Q: What does HSE06 give for Hg3S2Se in Imm2 (on the lattice of Cd3S2Se)?
A: The calculated smallest direct gap is 0.167 eV.

Task: estimate the r²SCAN result for GeC in P-6m2, no. 187.
Answer: calculated smallest direct gap 1.639 eV

Task: estimate the HSE06 result for Mg2Si in Fm-3m, no. 225 (+2% (111) biaxial strain).
Answer: calculated smallest direct gap 2.251 eV
In experiments on unstrained Mg2Si (Fm-3m), the smallest direct gap is 2.17 eV (roughly, at 77 K, by reflectivity).

Task: estimate the RS-DDH result for Cs5ClI4 in Immm (on the lattice of Rb5ClI4).
Answer: calculated smallest direct gap 6.500 eV

Task: estimate the WC result for Ba2InTaO6 in Fm-3m, no. 225.
Answer: calculated smallest direct gap 4.317 eV

Q: What does HSE06+D3(BJ) give for HfSn3S3Se5 in P3m1, no. 156?
A: The calculated smallest direct gap is 1.490 eV, the hole effective mass (harmonic mean over directions) is 0.570 m_0, the isotropic shear modulus μ (Hill approximation) is 26.55 GPa, the Young's modulus (Voigt–Reuss–Hill average) is 65.74 GPa, the elastic constant C11 is 132.7 GPa and the elastic constant C12 is 32.74 GPa.

Task: estimate the HSE06+D3(BJ) result for trigonal Se (+3% (0001) biaxial strain).
Answer: calculated smallest direct gap 2.111 eV
As measured, unstrained Se (P3221) has a smallest direct gap of 1.95 eV (at an unstated temperature).

Q: What does r2SCAN+SOC give for Hg2Zn4TeSSe4 in C2, no. 5 (shear strain of +2.4% between the [100] and [010] directions)?
A: The calculated smallest direct gap is 0.658 eV.

Q: What does HSE06 give for KLuTe2 in R-3m, no. 166?
A: The calculated smallest direct gap is 3.167 eV.

Q: What does HSE06 give for BaAu2SiTe3Se in P1, no. 1 (+1.6% [100] uniaxial strain)?
A: The calculated smallest direct gap is 1.463 eV, the strain energy is 0.542 meV/atom and the uniaxial stress (+ tensile, − compressive) is 0.327 GPa.

Task: estimate the HSE06 result for NaGeP in P63mc, no. 186.
Answer: calculated smallest direct gap 1.973 eV

Q: What does DD-r2SCANH give for LiAl2TaO6 in Pnnm, no. 58?
A: The calculated smallest direct gap is 6.859 eV.

Task: estimate the B1WC result for MgCdZnO3 in P3m1, no. 156.
Answer: calculated smallest direct gap 1.821 eV

Task: estimate the HISS result for LiGaS2 in I-42d, no. 122.
Answer: calculated smallest direct gap 4.770 eV
In the lab, LiGaS2 (orthorhombic Pna21) shows a band gap of 4.15 eV (single crystal, optical absorption).

Task: estimate the r2SCAN+D4 result for LiBiS2 in R-3m, no. 166 (-0.75% (0001) biaxial strain).
Answer: calculated smallest direct gap 1.792 eV

Task: estimate the HISS result for LaAlO3 in Imma.
Answer: calculated smallest direct gap 6.005 eV
Experiment gives LaAlO3 (perovskite, R-3c) a band gap of 5.6 eV.

Task: estimate the r2SCAN+rVV10 result for β-GaSe (input structure in space group P63/mmc).
Answer: calculated smallest direct gap 1.415 eV
Experiment gives it a smallest direct gap of 1.97 eV (powder, diffuse reflectance).

Q: What does DD-RSH-CAM give for Sr2IrH5 in I4mm (+3.6% uniaxial strain along [001], other dimensions held)?
A: The calculated smallest direct gap is 1.720 eV.

Task: estimate the DD-r2SCANH result for KTaAs2 in I-42d, no. 122 (+1.6% (001) biaxial strain).
Answer: calculated smallest direct gap 1.210 eV

Q: What does LDA give for Rb4PdPtH4 in Cmmm, no. 65?
A: The calculated smallest direct gap is 0.934 eV.

Q: What does HSE06 give for NaRa2O6Br in Fm-3m?
A: The calculated smallest direct gap is 2.856 eV, the isotropic shear modulus μ (Hill approximation) is 45.31 GPa, the Young's modulus (Voigt–Reuss–Hill average) is 115.0 GPa, the elastic constant C11 is 133.6 GPa, the elastic constant C12 is 57.59 GPa and the elastic constant C44 is 50.96 GPa.

Q: What does PBEsol give for ordered Cs0.75Rb1.25Se in Pm, no. 6?
A: The calculated smallest direct gap is 1.746 eV.

Q: What does rVV10 give for monoclinic SiAs in C2/m, no. 12 (under 1.5 GPa pressure)?
A: The calculated smallest direct gap is 0.710 eV.
Experiment gives SiAs (C2/m) at ambient pressure a band gap of 1.45 eV (powder, diffuse reflectance).

Q: What does HSE12 give for BeCu2SiS4 in I-42m, no. 121?
A: The calculated smallest direct gap is 3.286 eV.

Q: What does M08-HX give for TiSnO4 in I-4m2 (+4.5% biaxial strain in the (001) plane)?
A: The calculated smallest direct gap is 7.470 eV.

Q: What does HSE06 give for HP-Bi2O3 (+1.6% equibiaxial strain in (0001), other strain components zero)?
A: The calculated smallest direct gap is 2.759 eV, the strain energy is 2.098 meV/atom and the average in-plane normal stress (+ tensile, − compressive) is 1.280 GPa.
As measured, unstrained Bi2O3 (β, tetragonal, P-421c) has a band gap of 2.58 eV.

Q: What does HSE06 give for GaAl2As3 in I-4m2 (+2.4% biaxial strain in the (110) plane, other dimensions held)?
A: The calculated smallest direct gap is 1.822 eV.

Q: What does LDA (VWN) give for SnS in Cmc21, no. 36?
A: The calculated smallest direct gap is 1.071 eV.
In experiments on SnS (orthorhombic, Pnma), the smallest direct gap is 1.3 eV (bulk).

Q: What does LDA give for Cs2Ag2TiS4 in C222, no. 21?
A: The calculated smallest direct gap is 1.996 eV.

Task: estimate the WC result for InPO4 in I-4, no. 82.
Answer: calculated smallest direct gap 3.836 eV

Q: What does HISS give for MgGeO3 in P21/m, no. 11?
A: The calculated smallest direct gap is 6.485 eV.
When MgGeO3 (Pbca) is measured, the optical gap is 5.68 eV (polycrystal, 295 K, diffuse reflectance).

Q: What does M11 give for Mg3Sn2Te5 in C2/m, no. 12?
A: The calculated smallest direct gap is 5.083 eV.